How well do first-principles methods describe K2Cr4O13 (Pc)?

Density: calculated: r²SCAN+U 2.72 g/cm³; DFT-r2SCAN 2.72 g/cm³ | measured: 2.66 g/cm³ (X-ray density, X-ray diffraction)
Volume: calculated: DFT-r2SCAN 15.85 Å³/atom; r²SCAN+U 15.86 Å³/atom | measured: 15.71 Å³/atom (173 K, diffraction)